{"formula": "Eu2IrGa3", "sg": "P63/mmc, #194", "xc": "r2SCAN", "atomic volume [Å^3/atom]": 19.8, "measured": "volume = 20.23 Å³/atom (293 K, diffraction)"}